Calculated properties

At the LAK level, Ti3Al4 in I4/mmm shows an average DOS within approximately ±0.2 eV of the Fermi level of 0.672 states/eV per atom. At the mTASK level, zinc-blende magnesium selenide in F-43m shows an E_onset (α = 10 μm⁻¹) of 6.708 eV, a 589 nm reflectivity of 8.628 %, a real refractive index (589 nm) of 1.832, an imaginary part of the refractive index at 589 nm of 0.000, a real refractive index (193 nm) of 2.432 and an imaginary part of the refractive index at 193 nm of 0.114. In experiments on MgSe (phase not stated), the refractive index is 2.42 (at 589 nm). At the SOGGA level, K2NbBr4I2 in I4/mmm shows an average DOS within approximately ±0.2 eV of the Fermi level of 0.889 states/eV per atom. According to DFT (r2SCAN), CsRbNiBr5 in Imm2 has a volume of 36.2 Å^3/atom. According to DFT-PBEsol, NiRu3Co2 in Amm2 has a volume of 11.9 Å^3/atom. At the DFT (r2SCAN) level, MgIn2SiN4 in I-42m shows a volume of 12.9 Å^3/atom. According to r2SCAN+D3(BJ), aluminum telluride (Al2Te3) in I4_1md has a volume of 34.6 Å^3/atom. According to r2SCAN+D3(BJ), InSbSeTe2 in R3m (at 2 GPa) has a dilatation ΔV/V of -5.314 %. At the evGW0@r2SCAN level, Sc3InO6 in R3 shows a calculated electronic band gap of 5.98 eV. According to MACE-MPA-0 (machine-learned potential), Z-phase NbCrN (-0.5% strain applied along the [110] axis) has an elastic strain energy of 0.376 meV/atom and a longitudinal stress in uniaxial tension (+) or compression (−) of -2.122 GPa. According to r2SCANh, C26H16 in P-1 has a calculated minimum direct band gap of 0.519 eV. As measured, it has an optical gap of 1.4 eV (lowest singlet exciton). According to DFT (r2SCAN), Rb2SiH6 in Fm-3m (-1% biaxial strain in the (111) plane) has a hole effective mass (harmonic mean over directions) of 1.438 m_e, an elastic strain energy of 0.482 meV/atom and an average in-plane stress (tensile positive) of -0.407 GPa. According to vdW-DF, NbReSe4 in Pm has a volume of 23.7 Å^3/atom. According to DFT (r2SCAN), Rh2MnSe6 in C2/m has a calculated electronic band gap of 0.00 eV. According to hybrid DFT (HSE06), PbCdSe2 in P3m1 (at 2 GPa) has a calculated minimum direct band gap of 1.814 eV and a hole effective mass (harmonic mean over directions) of 0.957 m_e. At the MS1 level, Pt2CoAl4 in P4/mmm shows an average DOS within approximately ±0.2 eV of the Fermi level of 0.261 states/eV per atom, a spin polarization around the Fermi energy of 21.00 % and a maximum atom-resolved spin moment of 1.458 μ_B.